First-principles data

FeCo2Ge in P4/mmm, under biaxial strain of +1.6% in the (001) plane | MACE-MPA-0 (machine-learned potential) | energy relative to the unstrained cell 2.355 meV/atom | mean in-plane stress, positive in tension 2.142 GPa
LaCo2 in Fd-3m, AFM stacking of FM (001) layers | OFR2 | computed band gap 0.00 eV
ZrTaPt8 in Cmmm | optB88-vdW | computed band gap 0.00 eV
Fe2Pt2Ni7 in C2/m | PBEsol | mean distance from the Fe site to its 12 nearest neighbours 2.490 Å
Nb5WV4 in P4/mmm | PBEsol | density of states within about 0.2 eV of the Fermi level 1.584 states/eV per atom
MnFe3Co3Pt in P4mm | LDA (remark: not the ground state; doubtful) | magnetic moment 0.50 μB/atom
C10H8Cl2AgI2N2 in P-1, under biaxial strain of -3.6% in the (001) plane | r2SCAN+D3(BJ)-ATM | density of states within about 0.4 eV of the Fermi level 0.110 states/eV per atom | energy relative to the unstrained cell 3.067 meV/atom | mean in-plane stress, positive in tension -1.115 GPa
tristrontium dibismuthide in R-3c | r²SCAN | hole mass (harmonic mean over directions) 0.347 m_e | energy relative to the R-3 structure 78.69 meV/atom
BaAuAg in C2/m, -1.5% uniaxial strain along [100] | r²SCAN | longest distance from Au to its first shell of neighbours 2.857 Å | mean transverse strain 0.345 %
ScZrBi in P4/nmm | WC | density of states within about 0.2 eV of the Fermi level 0.934 states/eV per atom
TiMo5NiPt in Pmm2, on the lattice of TiTa5NiPt | r²SCAN | density of states within about 0.2 eV of the Fermi level 1.194 states/eV per atom
Pb3MgHg2Te6 in Cmmm, at 2 GPa | PBEsol | volume 29.1 Å³/atom
InGaAsSb in P3m1 | SevenNet-l3i5 (machine-learned potential) | formation energy -0.21 eV/atom
UPt2Sn in P63/mmc, under biaxial strain of +2.4% in the (0001) plane | PBEsol+SOC (remark: doubtful) | magnetic moment 0.05 μB/atom
CoGaAl2 in Cmcm, under biaxial strain of -2% in the (010) plane | r2SCAN+rVV10 | density of states within about 0.2 eV of the Fermi level 0.323 states/eV per atom | energy relative to the unstrained cell 7.178 meV/atom | mean in-plane stress, positive in tension -4.411 GPa
C12H8O4S4 in C2221, +2.4% biaxial strain parallel to (001), zero out-of-plane strain | BLYP+D3 | electron effective mass 2.08 m_e
MgCd2Hg2Se5 in I-4m2, -0.8% biaxial strain in the (001) plane | HSE06 | volume 28.5 Å³/atom
SnPt2SSe5 in P3m1 | LDA | density of states within about 0.2 eV of the Fermi level 0.166 states/eV per atom
TiMo2Si3Ge3 in C2, uniaxially strained by +2.4% along [010], zero transverse strain | mBEEF | computed band gap 0.00 eV
elemental rhodium in Fm-3m | MACE-MPA-0 (machine-learned potential) | shear modulus (Hill average) 149.2 GPa | Young's modulus (Hill average) 383.6 GPa | elastic constant C11 441.1 GPa | elastic constant C12 225.9 GPa | elastic constant C44 185.8 GPa | Poisson's ratio (Hill average) 0.285 [measured: shear modulus = 154.2 GPa (single crystal, Voigt average of elastic constants measured at room temperature), Young's modulus = 372 GPa (298 K), C11 = 413 GPa (fcc, 300 K), C12 = 194 GPa (fcc, 300 K), C44 = 184.1 GPa (single crystal, 300 K), Poisson's ratio = 0.26 (fcc, 298 K, annealed)]
FePdNi2N in P4/mmm | LDA | density of states within about 0.2 eV of the Fermi level 0.974 states/eV per atom | spin polarisation near the Fermi level -35.42 % | largest spin moment on one atom 2.459 μB
VMnPt4Al2 in P4mm, [100], [001] shear strain component = +2.25% | PBEsol | mean distance to the nearest neighbour 2.653 Å | shortest distance from Mn to its first shell of neighbours 2.648 Å | longest distance from Mn to its first shell of neighbours 2.791 Å
KRbSn2O3 in R-3m | MACE-MPA-0 (machine-learned potential) | bulk modulus 23 GPa
Sb5Ga2P6As in R3m | HSE06 | computed band gap 0.00 eV
C8O4S2 in Pnnm | r2SCAN+D3(BJ) | formation energy -0.13 eV/atom
A15 Ta3Au in Pm-3n, ε_[110] = +1.2%, uniaxial | r²SCAN | volume 17.8 Å³/atom [measured: unstrained Ta3Au (Pm-3n): volume = 17.78 Å³/atom (diffraction)]
dizirconium silicide in P4/nmm | WC | density of states within about 0.2 eV of the Fermi level 0.652 states/eV per atom
CsSrCO3F in P-6m2, under biaxial strain of -1% in the (11-20) plane | HSE06 | volume 17.6 Å³/atom
V2CrRu9 in P4/mmm | HSE06 | volume 13.1 Å³/atom
Ba6SnO8 in Fm-3m, under biaxial strain of -3% in the (001) plane | HSE06 | computed smallest direct gap 2.812 eV | mean in-plane stress, positive in tension -5.181 GPa
Cs2CaPb2Te4 in C2/m | LDA (remark: doubtful: it includes the strain energy of another functional's geometry) | formation energy -0.86 eV/atom
LaCr2Si2 in I4/mmm, ε_[110] = -1.6%, uniaxial | MACE-MPA-0 (machine-learned potential) | energy relative to the unstrained cell 1.419 meV/atom | uniaxial stress, positive in tension -1.588 GPa